ScIn2Ga2N5 (R3m) by DFT-HSE06 => theoretical largest gap near EF 1.621 eV, theoretical HOMO-LUMO gap 1.621 eV
YSc3Al4N8 (Cm), neutral missing scandium atom (site 3 of 3), 64-atom cell by DFT-HSE06 => theoretical largest gap near EF 2.060 eV, theoretical HOMO-LUMO gap 0.000 eV
Zr3PbO8 (I-42m), neutral missing oxygen atom (4-fold site), 24-atom cell by Hartree-Fock => theoretical largest gap near EF 10.44 eV, theoretical HOMO-LUMO gap 10.44 eV
ordered Mg0.5Cd0.5S (P-4m2), lithium atom occupying a magnesium lattice site, 1 in 8 by DFT-HSE06 => theoretical largest gap near EF 2.958 eV, theoretical HOMO-LUMO gap 0.000 eV
AgBC4N4 (P-43m), arsenic atom occupying a nitrogen lattice site, 1 in 16 by r2SCANh => theoretical largest gap near EF 4.655 eV, theoretical HOMO-LUMO gap 4.655 eV
PdSe2 (P21/c), tellurium atom occupying a selenium lattice site, 3.12% Te by DD-RSH-CAM => theoretical largest gap near EF 1.104 eV, theoretical HOMO-LUMO gap 1.104 eV [lab value: undoped PdSe2 (Pbca): band gap = 0.4 eV (thermal gap)]
GdNbO4 (C2/c), zirconium atom occupying a niobium lattice site, 1 in 4 by DFT-PBEsol => theoretical largest gap near EF 3.203 eV, theoretical HOMO-LUMO gap 0.000 eV [lab value: undoped GdNbO4 (monoclinic fergusonite, C2/c): band gap = 4.93 eV (powder, UV-vis diffuse reflectance)]
Ba2FeNbO6 (Fm-3m) by HISS (remark: not the ground state) => theoretical largest gap near EF 3.631 eV, theoretical HOMO-LUMO gap 3.631 eV, maximum site-projected spin moment 4.284 μ_B
CuHgF5 (P-1) by BLYP => theoretical largest gap near EF 1.588 eV, theoretical HOMO-LUMO gap 0.089 eV
InGa7As3Sb5 (Pm) by PBE0 (remark: doubtful) => theoretical largest gap near EF 0.703 eV, theoretical HOMO-LUMO gap 0.703 eV
double perovskite La2NiRuO6 by PBE0 (remark: doubtful) => theoretical largest gap near EF 2.558 eV
Zr2TiS3Se3, 2D form by HISS => theoretical largest gap near EF 1.469 eV, theoretical HOMO-LUMO gap 1.469 eV